Simulation summary

Ag₃Rb₂CsP₂ (R3̄m, no. 166) by TM → E_form -0.3 eV atom⁻¹
Sb₃Se₄ (R3̄m, no. 166), sheet, thickness 1 layer by MS0 (remark: doubtful: it includes the strain energy of another functional's geometry) → E_form -0.1 eV atom⁻¹
K5H4F (Immm) by DFT-PBEsol → E_form -0.7 eV atom⁻¹
Ga₆InP₇ (R3, no. 146) by DFT-HSE06 → E_form -0.5 eV atom⁻¹
B₁₀N₈AsP (C222, no. 21) by DFT-PBEsol → E_form -0.8 eV atom⁻¹
PdNiSn4 (P21/c) by DFT-r2SCAN → E_form -0.1 eV atom⁻¹
ScTiPt (P-62m) by DFT-r2SCAN → E_form -1.0 eV atom⁻¹
Pb₄Mg₄TeS₃Se₄ (P1, no. 1) by DFT-r2SCAN → E_form -1.0 eV atom⁻¹
CuAu₂Ag₄ (Immm, no. 71) by PET-OMat-S (machine-learned potential) → E_form 0.0 eV atom⁻¹
In₄TeSe₂S (Pm, no. 6) by r²SCAN+D3(BJ) → E_form -0.6 eV atom⁻¹
LuLiRb₂Cl₆ (Fm3̄m, no. 225) by MACE-MPA-0 (machine-learned potential) → E_form -2.2 eV atom⁻¹
Ge8Sn4SeSTe10 (Cm) by DFT (LDA) (remark: doubtful: it includes the strain energy of another functional's geometry) → E_form -0.1 eV atom⁻¹
CuAuPt₂ (R3̄m, no. 166) by DFT-PBEsol → E_form -0.1 eV atom⁻¹
Ti8Si2CN3 (Cm) by PET-OMAD-S (machine-learned potential) → E_form -1.3 eV atom⁻¹
Ca2Ir2Ga (Immm) by DFT-r2SCAN → E_form -0.7 eV atom⁻¹
HgS (P4₂/mnm, no. 136) by PET-OMAD-S (machine-learned potential) → E_form -0.2 eV atom⁻¹ [experiment: HgS (P3121): formation enthalpy = -58.2 kJ/mol, or -0.302 eV/atom (298 K, red form)]
Pd3Ni3Ag2AuIn6 (R3) by DFT-HSE06 → E_form -0.3 eV atom⁻¹
Hf5Fe4Ga (P4/mmm) by PET-OMat-S (machine-learned potential) → E_form -0.3 eV atom⁻¹
InCuRhNb (F4̄3m, no. 216) by DFT-r2SCAN → E_form -0.3 eV atom⁻¹
InNb₅ (P4/mmm, no. 123) by DFT-HSE06 (remark: doubtful: it includes the strain energy of another functional's geometry) → E_form -0.1 eV atom⁻¹
La₂Sb (P4/nmm, no. 129) by PET-OMat-S (machine-learned potential) → E_form -0.9 eV atom⁻¹ [experiment: La2Sb (I4/mmm): formation enthalpy = -293.8 kJ/mol (300 K, direct-reaction isoperibol calorimetry)]
CoAl₄NiPt₄ (Amm2, no. 38) by DFT-PBEsol → E_form -0.8 eV atom⁻¹
In₃Pt₂RhLa₃ (P6̄2m, no. 189) by DFT-HSE06 (remark: doubtful: it includes the strain energy of another functional's geometry) → E_form -1.1 eV atom⁻¹
beta-RbCrCl3 (C2/m) by DFT-r2SCAN (remark: not the ground state) → E_form -1.8 eV atom⁻¹
ZrFeSb (P63mc) by PET-OMat-S (machine-learned potential) → E_form -0.4 eV atom⁻¹
CrPS4 (C2/m) by SCAN+rVV10 → E_form -0.7 eV atom⁻¹
PbTl₂HgBr₄ (C2/m, no. 12) by MS2 (remark: doubtful: it includes the strain energy of another functional's geometry) → E_form -0.8 eV atom⁻¹
Zr2S3OI4 (P1) by r²SCAN+D3(BJ) → E_form -1.4 eV atom⁻¹
Ru₃NbTaCa (I4/mmm, no. 139) by DFT-HSE06 → E_form -0.4 eV atom⁻¹
Ru₄YAs₁₂ (Im3̄, no. 204) by SevenNet-l3i5 (machine-learned potential) → E_form -0.4 eV atom⁻¹
CoPS (Pca2₁, no. 29) by DFT-PBEsol → E_form -0.7 eV atom⁻¹
Sn₂Au₃ (Fdd2, no. 43) by DFT-r2SCAN → E_form -0.1 eV atom⁻¹